Calculated properties

orthorhombic HfZrSi2 [Pmmm]
functional: r2SCAN meta-GGA
remark: doubtful
mean carrier speed at the Fermi energy: 4.075 10⁵ m/s

rhombohedral HfBaO2 [R3m]
functional: DFT (PBEsol)
mean carrier speed at the Fermi energy: 2.044 10⁵ m/s

tetragonal CuSnO2 [P4mm]
functional: r2SCAN meta-GGA
mean carrier speed at the Fermi energy: 4.197 10⁵ m/s

metallic silver
functional: DFT (PBE)
mean carrier speed at the Fermi energy: 13.88 10⁵ m/s
G_H: 27.63 GPa
VRH-averaged elastic modulus E: 75.35 GPa
stiffness matrix element C11: 111.9 GPa
stiffness matrix element C12: 82.15 GPa
stiffness matrix element C44: 41.79 GPa
experiment: shear modulus 28 GPa (approximate), Young's modulus 82.7 GPa (293 K, isotropic aggregate), C11 124 GPa (A1, single crystal, 298 K, adiabatic), C12 89.4 GPa (single crystal), C44 46.5 GPa (single crystal, 300 K)

cubic AuPt3 [Pm-3m], on the lattice of Fe3Au
functional: AM05
mean carrier speed at the Fermi energy: 4.800 10⁵ m/s
G_H: 165.9 GPa
VRH-averaged elastic modulus E: 460.0 GPa
stiffness matrix element C11: 793.4 GPa
stiffness matrix element C12: 612.7 GPa
stiffness matrix element C44: 249.0 GPa

cubic niobium(III) nitride [Fm-3m], at 2.5 GPa
functional: DFT (PBE)
mean carrier speed at the Fermi energy: 8.683 10⁵ m/s

tetragonal Cd2SSe [P4/mmm], at 2 GPa
functional: DFT-LDA
mean carrier speed at the Fermi energy: 4.066 10⁵ m/s

cubic AlAuFeMn [F-43m]
functional: DFT (PBE)
mean carrier speed at the Fermi energy: 4.741 10⁵ m/s
maximum local spin moment: 3.035 Bohr magnetons

WC-type hafnium(III) nitride
functional: DFT (PBEsol)
remark: doubtful
mean carrier speed at the Fermi energy: 3.241 10⁵ m/s

orthorhombic Nb2AsP [Imm2], +2% biaxial strain in the (100) plane
functional: PBE+SOC
remark: doubtful: the k-mesh, or the interpolation on it, may be too coarse
mean carrier speed at the Fermi energy: 3.380 10⁵ m/s

B2 HfCo [Pm-3m]
functional: DFT-LDA
remark: not the ground state
mean carrier speed at the Fermi energy: 4.055 10⁵ m/s

Janus PtSSe [P3m1]
functional: PBE+D3(BJ)
mean carrier speed at the Fermi energy: 3.950 10⁵ m/s